Calculated properties

In experiments on PbSe0.5Te0.5 (alloy, Fm-3m), the band gap is 0.3 eV (300 K, optical gap). Within HSE, ordered PbSe0.5Te0.5 [R-3m, No. 166] is found to have a calculated band gap of 0.90 eV.
In the lab, Sb (amorphous) at ambient pressure shows a band gap of 0.1 eV. rhombohedral Sb [R-3m, No. 166] (at a pressure of 2 GPa) was studied in GGA-PBE, where its calculated band gap equals 0.00 eV.
ordered Cd0.5Zn0.5Te [P3m1, No. 156] was studied in LDA, where its calculated band gap equals 0.61 eV.
In experiments on NaNbO3 (Pbcm), the optical gap is 3.5 eV (at an unstated temperature, by electron energy-loss spectroscopy, on a polycrystal). Within GW (G₀W₀@PBE), NaNbO3 [R3m, No. 160] (uniaxial [0001] strain of +1.6%) is found to have a calculated band gap of 4.06 eV.